Pb2 Se1 Te2 Zn1 (I4/mmm, no. 139); DFT (LDA); heat of formation: -0.25 eV per atom
Al3 Hf2 Zn3 (Pmmm, no. 47); DFT-PBEsol; heat of formation: -0.38 eV per atom; vs measured: Al3 Hf2 Zn3 (alloy, Pm-3m): formation enthalpy = -360.8 kJ/mol (300 K, direct drop calorimetry)
Al1 Co4 Ga1 Ti2 (P4/mmm, no. 123); DFT-r2SCAN; heat of formation: -0.48 eV per atom
HfZr3Co4Ni4In4 (P-43m); BLYP (remark: doubtful: it includes the strain energy of another functional's geometry); heat of formation: -0.23 eV per atom
Al1 Hf1 O6 Ta1 (P42nm, no. 102); DFT-PBEsol; heat of formation: -3.18 eV per atom
carbon dioxide-III; PBEsol+D3; heat of formation: -1.20 eV per atom
Na1 Sb1 Te2 (P1, no. 1), ordered P1 structure with 58% unlike-atom pairs; DFT-PBEsol; heat of formation: -0.41 eV per atom
Ag1 F1 O2 Se1 (P21/m, no. 11); DFT-r2SCAN; heat of formation: -0.91 eV per atom
LuGaO3 (Imma); LAK (remark: doubtful: it includes the strain energy of another functional's geometry); heat of formation: -2.94 eV per atom
Ca6 Cl6 O2 S1 (P-31m, no. 162); vdW-DF-cx; heat of formation: -2.82 eV per atom
O3 Pd5 S5 (Cm, no. 8); DFT-PBEsol; heat of formation: -0.26 eV per atom
Cd3N2 (cadmium nitride) (P-3m1, no. 164); PET-OMAD-S (machine-learned potential); heat of formation: 0.59 eV per atom; vs measured: Cd3N2 (Sc2O3 type, Ia-3): formation enthalpy = 38.6 kcal/mol, or 0.335 eV/atom (298 K)